{"compound": "UPdZn", "space_group": "P-62m", "method": "DFT (PBEsol)", "remark": "not the ground state", "atomic volume [Å³/atom]": 17.9}
{"compound": "MgNb2S4", "space_group": "Pnnm", "method": "DFT (PBEsol)", "heat of formation [eV atom⁻¹]": -1.36}
{"compound": "B2Sc3N4P", "space_group": "I-4m2", "method": "rMS-RPBEl", "hole effective mass mh* harmonically averaged over directions [m0]": 0.682}
{"compound": "ordered Mg0.5Zn0.5WO4", "space_group": "P2", "method": "HSE06@PBE", "calculated Eg (direct) [eV]": 5.049}
{"compound": "Mo4AuGeC2", "space_group": "P-6m2", "method": "MS0", "D(E) averaged from about 0.2 eV below to about 0.2 eV above EF [states/eV per atom]": 0.541}
{"compound": "LaPtGa3", "space_group": "I4mm", "method": "DFT (r2SCAN)", "D(E) averaged from about 0.2 eV below to about 0.2 eV above EF [states/eV per atom]": 0.428}
{"compound": "Fe3In", "space_group": "Fm-3m", "method": "PBEsol+DMFT", "largest paramagnetic-state d-shell local moment at long times [Bohr magnetons]": 2.390, "instantaneous d-shell moment (maximum over sites) [Bohr magnetons]": 2.651}
{"compound": "C6H5I2N", "space_group": "P212121", "method": "HSE06+D3(BJ)", "calculated Eg (direct) [eV]": 3.807, "hole effective mass mh* harmonically averaged over directions [m0]": 3.760}
{"compound": "Au2Ag2Ga", "space_group": "P4/mbm", "system": "-2% uniaxial strain along [110]", "method": "DFT (r2SCAN)", "average lateral strain [%]": 0.867}
{"compound": "Ag5Au2", "space_group": "I4/mmm", "method": "DFT (PBEsol)", "D(E) averaged from about 0.2 eV below to about 0.2 eV above EF [states/eV per atom]": 0.286, "Voigt–Reuss–Hill shear modulus [GPa]": 35.10, "Hill-averaged Young's modulus [GPa]": 96.82, "stiffness matrix element C11 [GPa]": 186.7, "stiffness matrix element C12 [GPa]": 88.08, "stiffness matrix element C13 [GPa]": 123.8}
{"compound": "Sc2Al3BN6", "space_group": "R3", "system": "+3% biaxial strain in the (0001) plane, other dimensions held", "method": "LC-ωPBE", "calculated band gap [eV]": 9.49}
{"compound": "C17H22O5S", "space_group": "P1", "system": "at 1.5 GPa", "method": "r²SCAN+D3(BJ)", "remark": "doubtful: the cell isn't fully relaxed", "atomic volume [Å³/atom]": 8.0, "experimental value": "C17H22O5S (P1) at ambient pressure: volume 9.11 Å³/atom (100 K, diffraction)"}
{"compound": "TlSe-type In0.5Ga0.5Se", "system": "at 2 GPa", "method": "N12", "atomic volume [Å³/atom]": 23.6}
{"compound": "MnIr3Pd", "space_group": "Imm2", "system": "on the lattice of MnCo3Pd", "method": "r²SCAN-L", "D(E) averaged from about 0.2 eV below to about 0.2 eV above EF [states/eV per atom]": 0.901}
{"compound": "Bi2MnAlO6", "space_group": "P4/mmm", "method": "PBEsol+SOC", "D(E) averaged from about 0.2 eV below to about 0.2 eV above EF [states/eV per atom]": 0.329, "maximum local spin moment [Bohr magnetons]": 3.204, "largest absolute orbital contribution to an atom's magnetic moment [Bohr magnetons]": 0.031}
{"compound": "ordered Sn0.5Si0.5C2As4", "space_group": "P-43m", "method": "r²SCAN+D3(BJ)", "D(E) averaged from about 0.4 eV below to about 0.4 eV above EF [states/eV per atom]": 0.834}